Calculated properties

zinc-blende InSb (F-43m), Cd_{In} defect, on 1 of 16 sublattice sites by DFT-PBE -> lattice parameter a 6.627 Å, average distance from the dopant site to its 4 nearest neighbors 2.837 Å, ΔV/V (per-atom volumes) -0.395 %
MgZnSn4O10 (Amm2), In_{Sn} defect (site 1 of 2), on 1 of 12 sublattice sites by DFT-PBE -> lattice parameter a 10.32 Å, lattice parameter b 4.016 Å, lattice parameter c 10.50 Å, average distance from the dopant site to its 6 nearest neighbors 2.189 Å, ΔV/V (per-atom volumes) 0.331 %
Cd2SSe (P3m1), Mg_{Cd} defect (site 3 of 6), on 1 of 18 sublattice sites by DFT-PBEsol -> lattice parameter a 4.208 Å, lattice parameter c 20.62 Å, average distance from the dopant site to its 4 nearest neighbors 2.507 Å, ΔV/V (per-atom volumes) -0.476 %
AgBiAsCl (R3m) by PBE+D3(BJ) -> lattice parameter a 4.004 Å, lattice parameter c 21.06 Å, density 7.277 g/cm³, mean nearest-neighbor separation 2.757 Å, mean interlayer distance 7.021 Å
CaMnF4 (I4/mcm), In_{Ca} defect, on 1 of 4 sublattice sites by DFT-PBE -> lattice parameter a 5.502 Å, lattice parameter c 10.91 Å, average distance from the dopant site to its 8 nearest neighbors 2.459 Å, ΔV/V (per-atom volumes) 2.512 %
TaNbN (P3m1), vanadium at the Ta position, on 1 of 9 sublattice sites by DFT-PBEsol -> lattice parameter a 3.086 Å, lattice parameter c 4.796 Å, average distance from the dopant site to its 3 nearest neighbors 2.044 Å, ΔV/V (per-atom volumes) -1.041 %
PtPd2 (P-3m1), Cu_{Pt} defect, on 1 of 9 sublattice sites by DFT-PBEsol -> lattice parameter a 2.740 Å, lattice parameter c 6.711 Å, average distance from the dopant site to its 12 nearest neighbors 2.716 Å, ΔV/V (per-atom volumes) -0.773 %
MnCr2O4 (I4_1md), Sn_{Cr} defect, on 1 of 8 sublattice sites by DFT (LDA) -> lattice parameter a 5.928 Å, lattice parameter c 8.143 Å, average distance from the dopant site to its 6 nearest neighbors 2.084 Å, ΔV/V (per-atom volumes) 3.208 %
La4S3Te3 (Cm), I_{Te} defect (site 3 of 3), on 1 of 9 sublattice sites by PBE+D3(BJ) -> lattice parameter a 7.615 Å, lattice parameter b 4.400 Å, average distance from the dopant site to its 3 nearest neighbors 3.218 Å, ΔV/V (per-atom volumes) -0.601 %
Cs4PBr (R-3m) by DFT-PBE -> lattice parameter a 6.240 Å, lattice parameter c 29.00 Å
alpha-AgGaO2 (R-3m) by DFT-PBEsol -> lattice parameter a 2.988 Å, lattice parameter c 18.52 Å, density 7.293 g/cm³, mean nearest-neighbor separation 2.018 Å, average bond length from Ga to its 6 closest atoms 1.998 Å; vs measured: a = 2.989, c = 18.534 Å (3-layer polytype, powder)
NiCrO4 (C2/m) by PBE+D3(BJ) -> lattice parameter a 9.065 Å, lattice parameter b 2.859 Å, lattice parameter c 4.938 Å, density 4.615 g/cm³, mean nearest-neighbor separation 1.898 Å, angle between the a and c axes of the conventional cell 100.7 °